Simulation summary

Formula; Space group; System; observed; Theory; Remark; Highest phonon wavenumber at q = 0 (without LO–TO splitting) [1/cm]
PtCd₂; Cmcm; -; -; PET-OMAD-S (machine-learned potential); without LO-TO splitting; 174
Zn₆PbS₆Se; R3m; -; -; r2SCAN meta-GGA; without LO-TO splitting; 347
Mg₃Zn₂S₃Se₂; R3m; -; -; r2SCAN meta-GGA; without LO-TO splitting; 390
half-Heusler ScRhTe; -; +2.25% biaxial strain in the (001) plane; -; rev-vdW-DF2; without LO-TO splitting; 221
BaCaCdAs₂; Cmc2₁; -; -; DFT (PBEsol); without LO-TO splitting; 233
CdZn3SeTe3; Amm2; -; -; r2SCAN meta-GGA; without LO-TO splitting; 176
ordered AlP₀.₂₅Sb₀.₇₅; I-42m; on the lattice of Al4AsSb3; -; MACE-MPA-0 (machine-learned potential); without LO-TO splitting; 338
K₂Mg₃SiP₄; C222; -; -; r2SCAN meta-GGA; without LO-TO splitting; 434
γ′-trinickel aluminide; Pm-3m; +3.6% biaxial strain in the (110) plane, other dimensions held; -; EAM (force field); without LO-TO splitting; 359
MoNiSn; P63/mmc; -; -; DFT (PBEsol); without LO-TO splitting; 240
Ag₃NbS₂TeSe; Cm; -; -; DFT (PBEsol); without LO-TO splitting; 387
Sc₄S₃O₄; Amm2; -; -; r2SCAN meta-GGA; without LO-TO splitting; 601
Ni₂In₃; P-3m1; +2% biaxial strain in the (11-20) plane, other dimensions held; -; DFT (PBEsol); without LO-TO splitting; 191
K₃VSe₄; I-43m; -; -; DFT (PBEsol); without LO-TO splitting; 359
Mn₃Mg₂STe₄; R3m; -; -; DFT (PBEsol); "not the ground state; without LO-TO splitting"; 349
tantalum disulfide (TaS₂); P-3m1; on the lattice of TaSe2; unstrained TaS2 (2H, P63/mmc): highest zone-centre phonon 404 cm⁻¹ (single crystal, 300 K, Raman spectroscopy); rVV10; without LO-TO splitting; 335
KRhF6; R-3; -; -; SevenNet-l3i5 (machine-learned potential); without LO-TO splitting; 576
Cd₃Hg₃Se₅Te; P3m1; -; -; PET-MAD-S 1.6 (machine-learned potential); without LO-TO splitting; 185
Mg₃Ru₂Ag; P4/mmm; -; -; SevenNet-l3i5 (machine-learned potential); without LO-TO splitting; 291
ordered CdCl₁.₅Br₀.₅; Pmm2; -; -; r2SCAN+D3(BJ); without LO-TO splitting; 245
LaRu2GeP; I4mm; -; -; r2SCAN meta-GGA; without LO-TO splitting; 357
MgZnGe₂P₄; I-4; -; -; DFT (PBEsol); without LO-TO splitting; 398
ZrGaTl₂; I4/mmm; -; -; HSE06 hybrid DFT; without LO-TO splitting; 169
ZnHg3Se4; Amm2; -; -; DFT-LDA; without LO-TO splitting; 210